Simulation summary

## anti-rutile dititanium nitride
revPBE results
volume: 12.6 Å³ per atom
measured: volume = 12.37 Å³/atom (diffraction)

## gold (Au), film with its surfaces parallel to the (111) planes, thickness ≈ 12 Å
LDA results
computed band gap: 0.00 eV

## GaInSSe [No. 186], freestanding sheet, 1 layer thick
RPBE+D3 results
remark: doubtful
ionization energy: 5.70 eV

## CdMgSe2 (110) surface [No. 122], film thickness 10.6 Å
r2SCAN results
electron affinity: 3.80 eV